{"formula": "AlIn6P3Sb4", "sg": "#8", "case": "P = 0.5 GPa", "xc": "DFT (PBEsol)", "V/N [A^3/atom]": 29.4}
{"formula": "Ag5CuSn2", "sg": "#6", "case": "ε_[010] = -2%, uniaxial", "xc": "PET-OMat-S (machine-learned potential)", "V/N [A^3/atom]": 18.7}
{"formula": "TiOsTe", "sg": "F-43m", "xc": "DFT (PBE)", "V/N [A^3/atom]": 19.6}
{"formula": "carbon dioxide", "sg": "#46", "experiment": "CO2 (Pa-3): volume = 14.82 Å³/atom (150 K, diffraction)", "xc": "DFT (PBEsol)", "V/N [A^3/atom]": 9.2}
{"formula": "SeTe7W4", "sg": "#156", "xc": "rev-vdW-DF2", "V/N [A^3/atom]": 24.8}
{"formula": "CGeSi2", "sg": "#156", "xc": "DFT (PBE)", "V/N [A^3/atom]": 15.4}
{"formula": "CoFe", "sg": "#221", "experiment": "volume = 11.66 Å³/atom (diffraction)", "xc": "EAM (force field)", "V/N [A^3/atom]": 11.4}
{"formula": "alpha-Si3N4", "sg": "P31c", "case": "+0.75% biaxial strain in the (0001) plane", "experiment": "unstrained Si3N4 (P31c): volume = 10.49 Å³/atom (diffraction)", "xc": "DFT (PBE)", "V/N [A^3/atom]": 10.8}
{"formula": "Mg3SSeTe", "sg": "#156", "xc": "PET-OMat-S+D3(BJ) (machine-learned potential)", "V/N [A^3/atom]": 26.7}
{"formula": "Cd4SeTe3", "sg": "P3m1", "xc": "PET-OMAD-S (machine-learned potential)", "V/N [A^3/atom]": 32.7}
{"formula": "CsCl-type AlPd", "case": "P = 20 GPa", "xc": "revPBE", "V/N [A^3/atom]": 13.3}
{"formula": "Hf2O6PbSr", "sg": "#123", "xc": "SevenNet-0 (machine-learned potential)", "V/N [A^3/atom]": 14.3}
{"formula": "Sc5Al2P7", "sg": "C2/m", "xc": "DFT (r2SCAN)", "V/N [A^3/atom]": 18.2}
{"formula": "BaS3Sn", "sg": "#194", "xc": "DFT (PBE)", "V/N [A^3/atom]": 26.6}
{"formula": "C2N3Ti5", "sg": "#166", "case": "biaxially strained by -2% in the (0001) plane", "xc": "DFT (PBEsol)", "V/N [A^3/atom]": 9.3}
{"formula": "GeO8SiZr2", "sg": "#82", "case": "biaxially strained by -2% in the (001) plane", "xc": "DFT (PBE)", "V/N [A^3/atom]": 10.2}